compound  symmetry  case  method  remark  result  experiment
monoclinic Li2SrI4  C2/m  -  LC-ωPBE  -  calculated bandgap energy 9.91 eV  -
trigonal ZrSn3S7Se  P3m1  -  rVV10  -  bulk elastic modulus 37 GPa  -
Lu2Ge2O7  Fd-3m  on the lattice of Lu2Si2O7  r2SCAN  without LO-TO splitting  highest optical phonon frequency at Γ 897 cm-1  -
CdHgSTe  Pmm2  -  PET-MAD-S 1.6 (machine-learned potential)  -  cell volume per atom 30.2 Å^3/atom  -
monoclinic Li2Al2SSe3  C2  -  r2SCAN+D3(BJ)-ATM  -  calculated Eg (direct) 3.603 eV  -
cubic Zr2MoPt  Fm-3m  -  LDA  -  cell volume per atom 17.3 Å^3/atom  -
zircon-type YVO4  -  -  HSE06  -  calculated bandgap energy 4.45 eV  band gap 3.8 eV (zircon, single crystal, optical absorption and reflectance)
double perovskite Ba2ScNbO6  Fm-3m  -  HSE06  -  lowest zone-center optical phonon frequency (negative if imaginary) 107.5 cm-1  -